Computed values

Q: What does DFT-HSE06 give for CeNiC2 (Amm2, #38)?
A: The spin moment of Ce is 1.00 μB.
In the lab, CeNiC2 (Amm2) shows an ordered moment of 0.25 μB (orthorhombic CeNiC2 type, for Ce, neutron diffraction).

Q: What does DFT-HSE06 give for CsCeCdSe3 (Cmcm, #63)?
A: The spin moment of Ce is 1.00 μB.

Task: estimate the BLYP result for NaCeP2Se6 (P21/c).
Answer: spin moment of Ce 1.01 μB

Task: estimate the revPBE+D3 result for filled skutterudite CeFe4P12 (Im-3).
Answer: spin moment of Ce 0.00 μB

Task: estimate the optB86b-vdW result for CeNi2Al3 (P6/mmm, #191).
Answer: spin moment of Ce 0.00 μB

Q: What does HSE06+D3 give for CeRu4P12 (Im-3, #204)?
A: The spin moment of Ce is 0.90 μB.

Task: estimate the BEEF-vdW result for Ce3Ga3Ge2O10S3 (P-62c, #190).
Answer: spin moment of Ce 0.94 μB

Task: estimate the r²SCAN+D3 result for CePO4 (P21/c).
Answer: spin moment of Ce 0.95 μB

Task: estimate the PBE0 result for cerium mononitride (Fm-3m, #225).
Answer: spin moment of Ce 0.93 μB

Q: What does DFT-HSE06 give for CeOs4P12 (Im-3, #204)?
A: The spin moment of Ce is 0.90 μB.

Q: What does AM05 give for Ce3Al (P6_3/mmc, #194)?
A: The spin moment of Ce is 0.00 μB.

Task: estimate the rVV10 result for hexagonal cerous oxide.
Answer: spin moment of Ce 0.82 μB

Q: What does r²SCAN+D3 give for CeCoIn5 (P4/mmm, #123)?
A: The spin moment of Ce is 0.96 μB and the spin moment of Co is 0.96 μB.

Q: What does RPBE give for rock-salt cerium monosulfide?
A: The spin moment of Ce is 0.67 μB.
Experiment gives it an ordered moment of 0.57 μB (cubic, for Ce, 4.2 K).

Task: estimate the DFT-r2SCAN result for CeSn3 (Pm-3m).
Answer: spin moment of Ce 0.98 μB

Q: What does BEEF-vdW give for cerium hexaboride (Pm-3m, #221)?
A: The spin moment of Ce is 0.97 μB.
Experiment gives it an ordered moment of 0.7 μB (CaB6 type, for Ce, 1.3 K).

Task: estimate the revTPSS result for CeCu2Si2 (I4/mmm, #139).
Answer: spin moment of Ce 0.00 μB
Measurements on it find an ordered moment of 0.1 μB (for Ce, spin-density wave, stoichiometric, approximate, neutron scattering).

Task: estimate the PBE+D3 result for C15 Laves phase CeIr2.
Answer: spin moment of Ce 0.00 μB

Q: What does DFT-HSE06 give for CeRhIn5 (P4/mmm, #123)?
A: The spin moment of Ce is 1.00 μB.
When CeRhIn5 (P4/mmm) is measured, the ordered moment is 0.59 μB (tetragonal HoCoGa5-type, single crystal, for Ce, neutron diffraction refinement).

Task: estimate the revPBE result for CePt (Cmcm).
Answer: spin moment of Ce 0.59 μB

Task: estimate the revPBE+D3 result for cerium monosilicide (Pnma, #62).
Answer: spin moment of Ce 0.52 μB

Task: estimate the PBE+D3 result for cerium tritelluride (Cmcm, #63).
Answer: spin moment of Ce 0.71 μB

Task: estimate the PBE+D3 result for CeCo3B2 (P6/mmm, #191).
Answer: spin moment of Ce 0.00 μB and spin moment of Co 0.00 μB

Task: estimate the BLYP result for cerium orthovanadate (I4_1/amd, #141).
Answer: spin moment of Ce 0.81 μB

Task: estimate the optB88-vdW result for C15 cerium dialuminide.
Answer: spin moment of Ce 0.82 μB
Experimentally, it has an ordered moment of 0.63 μB (for Ce, site-averaged ordered moment).

Q: What does PBE+D3 give for CeRu2Si2 (I4/mmm, #139)?
A: The spin moment of Ce is 0.34 μB.

Task: estimate the r²SCAN+D3 result for filled skutterudite CeRu4Sb12.
Answer: spin moment of Ce 1.03 μB

Q: What does DFT-HSE06 give for Ce15B8N25 (R-3c, #167)?
A: The spin moment of Ce is 0.93 μB.

Q: What does DFT-PBEsol give for cerium tetraboride (P4/mbm, #127)?
A: The spin moment of Ce is 0.00 μB.

Task: estimate the r²SCAN+rVV10 result for CeMoO4Cl (Pc, #7).
Answer: spin moment of Ce 0.92 μB and spin moment of Mo 0.01 μB

Q: What does DFT (LDA) give for Tl2CeP2S7 (P21/c)?
A: The spin moment of Ce is 0.88 μB.

Q: What does revPBE+D3 give for Ce7Ni3 (P6_3mc, #186) (remark: it relaxed far from the starting structure)?
A: The spin moment of Ce is 0.00 μB.